Calculated properties

When Ag2 Cd1 S1 Si1 Te3 (Cm) is calculated with rev-vdW-DF2, the calculated smallest direct gap is 0.446 eV.
When In2 S4 Te1 (C2/m) ((001) biaxial strain, ε = -1.5%) is calculated with RS-DDH, the calculated smallest direct gap is 2.156 eV.
When calcium tungstate (I4_1/a) (-1% axial strain in the [001] direction) is calculated with RS-DDH, the calculated smallest direct gap is 6.697 eV.
We ran DFT-HSE06 on Ge3 Si2 Sn5 (Cm) and found that its calculated smallest direct gap is 0.422 eV and its hole mass (harmonic mean over directions) is 0.055 m_e.
When Ge4 S2 Se1 Te1 (Cm) is calculated with DFT-HSE06, the calculated smallest direct gap is 0.549 eV.
When Ba1 Hf1 O8 V2 (P-3m1) is calculated with DFT-HSE06, the calculated smallest direct gap is 4.781 eV.
When Ag1 Au1 Ba1 Se2 (Cmme) (in the BaAgAuS2 lattice) is calculated with r²SCAN+SOC, the calculated smallest direct gap is 0.844 eV.
When Ga1 In2 N6 Sc3 (P3m1) (applied [1-100]–[0001] shear of +3.38%) is calculated with GW (G0W0@HSE06), the calculated smallest direct gap is 2.478 eV.
When Rb2LiIrBr6 (P-3m1) (-2.4% biaxial strain in the (11-20) plane) is calculated with RS-DDH, the calculated smallest direct gap is 4.087 eV.
We ran DD-r²SCANH on Bi6 Ca4 O13 (Amm2) (under 15 GPa) and found that its calculated smallest direct gap is 3.292 eV. Experiment gives Bi6 Ca4 O13 (Amm2) at ambient pressure a band gap of 2.82 eV (powder, diffuse reflectance).
We ran DFT-HSE06 on Ga1 Ir1 Mg1 Ti1 (F-43m) and found that its calculated smallest direct gap is 1.745 eV.
When Ca3 S4 Sn1 (P4/mmm) is calculated with mBJ, the calculated smallest direct gap is 0.866 eV.